Calculated properties

- BiAuPdSn intermetallic (P3m1, No. 156): DFT (PBE) near-Fermi-level density of states (DOS, window half-width ≈ 0.2 eV) 0.431 states/eV per atom, mean Fermi velocity ⟨vF⟩ 8.904 10⁵ m/s
- GeAlAsSe (P4/mmm): DFT (PBE) near-Fermi-level density of states (DOS, window half-width ≈ 0.2 eV) 0.201 states/eV per atom, mean Fermi velocity ⟨vF⟩ 9.378 10⁵ m/s, VRH shear modulus G 48.02 GPa, VRH-averaged elastic modulus E 117.2 GPa, single-crystal elastic constant C11 138.8 GPa, single-crystal elastic constant C12 50.75 GPa
- Fe3N (P6322): WC near-Fermi-level density of states (DOS, window half-width ≈ 0.2 eV) 0.939 states/eV per atom, spin polarization ratio near the Fermi energy -31.91 %, highest spin moment of any atom 1.859 Bohr magnetons [experiment: ordered moment 2.2 μB (powder, for Fe, 4.2 K, time-of-flight neutron diffraction)]
- Au2Bi (Fd-3m): DFT (PBEsol) near-Fermi-level density of states (DOS, window half-width ≈ 0.2 eV) 0.224 states/eV per atom
- Ti6AlBSb (P-6, No. 174): r2SCAN meta-GGA near-Fermi-level density of states (DOS, window half-width ≈ 0.2 eV) 0.588 states/eV per atom
- InBeP (P4/nmm): DFT-LDA near-Fermi-level density of states (DOS, window half-width ≈ 0.2 eV) 0.220 states/eV per atom
- ZrS (zirconium monosulfide) (P4/nmm, No. 129), under biaxial strain of -1.5% in the (001) plane: DFT-LDA near-Fermi-level density of states (DOS, window half-width ≈ 0.2 eV) 0.658 states/eV per atom, energy difference ΔE with respect to the unstrained lattice 8.834 meV atom⁻¹, average in-plane stress (σxx + σyy)/2 (tensile > 0) -5.386 GPa
- tungsten rhenium sulfide WReS6 (P4/m, No. 83): DFT (PBE) near-Fermi-level density of states (DOS, window half-width ≈ 0.2 eV) 0.357 states/eV per atom
- Ge2PbC3 (P3m1, No. 156), -0.75% strain applied along the [0001] axis: TPSS near-Fermi-level density of states (DOS, window half-width ≈ 0.2 eV) 0.154 states/eV per atom
- Hg2O (Pn-3m): r2SCAN meta-GGA (remark: doubtful) near-Fermi-level density of states (DOS, window half-width ≈ 0.2 eV) 0.239 states/eV per atom
- MnP-type ruthenium monoarsenide, -3% uniaxial deformation along [001], cell otherwise fixed: DFT-LDA near-Fermi-level density of states (DOS, window half-width ≈ 0.2 eV) 0.741 states/eV per atom
- Ni4In3Al3 intermetallic (P2/m, No. 10), +2.4% strain applied along the [100] axis: DFT (PBEsol) near-Fermi-level density of states (DOS, window half-width ≈ 0.2 eV) 0.309 states/eV per atom
- LaSb (lanthanum monoantimonide) (Fm-3m, No. 225), lattice parameters set to YSb values: r2SCAN meta-GGA near-Fermi-level density of states (DOS, window half-width ≈ 0.2 eV) 0.124 states/eV per atom
- Hg5S3Se2 (R-3m, No. 166): rSCAN (remark: doubtful) near-Fermi-level density of states (DOS, window half-width ≈ 0.2 eV) 0.315 states/eV per atom
- delta-tantalum mononitride (Fm-3m, No. 225): TPSS near-Fermi-level density of states (DOS, window half-width ≈ 0.2 eV) 0.418 states/eV per atom
- Hf2N (P42/mnm), at 16 GPa: r2SCAN meta-GGA near-Fermi-level density of states (DOS, window half-width ≈ 0.2 eV) 0.375 states/eV per atom
- NbW2Mo3 intermetallic (C2/m, No. 12): DFT (PBEsol) near-Fermi-level density of states (DOS, window half-width ≈ 0.2 eV) 0.463 states/eV per atom
- hafnium titanium aluminum carbide Hf3TiAl2C2 (P3m1, No. 156), +1.5% biaxial strain parallel to (10-10), zero out-of-plane strain: vdW-DF-C09 near-Fermi-level density of states (DOS, window half-width ≈ 0.2 eV) 0.321 states/eV per atom
- Zr2Si3C2Ge3 (R3m, No. 160): SCAN near-Fermi-level density of states (DOS, window half-width ≈ 0.2 eV) 0.534 states/eV per atom
- scandium yttrium nitride Sc2YN3 (P-3m1, No. 164): TPSS near-Fermi-level density of states (DOS, window half-width ≈ 0.2 eV) 0.022 states/eV per atom
- PbHgSSe (P4/mmm): DFT (PBEsol) near-Fermi-level density of states (DOS, window half-width ≈ 0.2 eV) 0.234 states/eV per atom, mean Fermi velocity ⟨vF⟩ 7.245 10⁵ m/s, VRH shear modulus G 23.25 GPa, VRH-averaged elastic modulus E 61.94 GPa, single-crystal elastic constant C11 83.83 GPa, single-crystal elastic constant C12 53.43 GPa
- In2B2AsSb3 (Imm2, No. 44), 0.5 GPa: DFT (PBEsol) near-Fermi-level density of states (DOS, window half-width ≈ 0.2 eV) 0.414 states/eV per atom
- CsCl-type ZrRh: SCAN near-Fermi-level density of states (DOS, window half-width ≈ 0.2 eV) 0.847 states/eV per atom, mean Fermi velocity ⟨vF⟩ 5.838 10⁵ m/s
- Fe2PtPd intermetallic (Pmmm, No. 47), lattice parameters set to Fe2PtNi values: BLYP near-Fermi-level density of states (DOS, window half-width ≈ 0.2 eV) 0.572 states/eV per atom, mean Fermi velocity ⟨vF⟩ 4.812 10⁵ m/s, spin polarization ratio near the Fermi energy -39.48 %, highest spin moment of any atom 2.729 Bohr magnetons
- Ti2GaAl intermetallic (Pmmm, No. 47), under biaxial strain of +1% in the (001) plane: LAK near-Fermi-level density of states (DOS, window half-width ≈ 0.2 eV) 0.691 states/eV per atom
- CSi7 (P3m1, No. 156): RPBE near-Fermi-level density of states (DOS, window half-width ≈ 0.2 eV) 0.091 states/eV per atom
- W3GePb5 (Fmm2, No. 42): DFT (PBEsol) near-Fermi-level density of states (DOS, window half-width ≈ 0.2 eV) 0.678 states/eV per atom
- Au3In (Cmmm): DFT-LDA (remark: doubtful) near-Fermi-level density of states (DOS, window half-width ≈ 0.2 eV) 0.242 states/eV per atom, mean Fermi velocity ⟨vF⟩ 12.45 10⁵ m/s
- Hf3CN (R-3, No. 148): WC near-Fermi-level density of states (DOS, window half-width ≈ 0.2 eV) 0.652 states/eV per atom
- LaGe2 (lanthanum digermanide) (P6/mmm, No. 191): DFT (PBE) near-Fermi-level density of states (DOS, window half-width ≈ 0.2 eV) 0.710 states/eV per atom, mean Fermi velocity ⟨vF⟩ 5.231 10⁵ m/s
- strontium manganese molybdenum oxide Sr2MnMoO6 (Fm-3m, No. 225), 4.5 GPa: DFT (PBEsol) (remark: doubtful) near-Fermi-level density of states (DOS, window half-width ≈ 0.2 eV) 0.305 states/eV per atom, spin polarization ratio near the Fermi energy -35.79 %, highest spin moment of any atom 2.427 Bohr magnetons [experiment: Sr2MnMoO6 (P21/c) at ambient pressure: ordered moment 4.17 μB (for Mn, 1.8 K, neutron powder diffraction)]
- C16 Zr2Ni, under biaxial strain of -1.6% in the (001) plane: BLYP near-Fermi-level density of states (DOS, window half-width ≈ 0.2 eV) 1.091 states/eV per atom, energy difference ΔE with respect to the unstrained lattice 4.628 meV atom⁻¹, average in-plane stress (σxx + σyy)/2 (tensile > 0) -2.452 GPa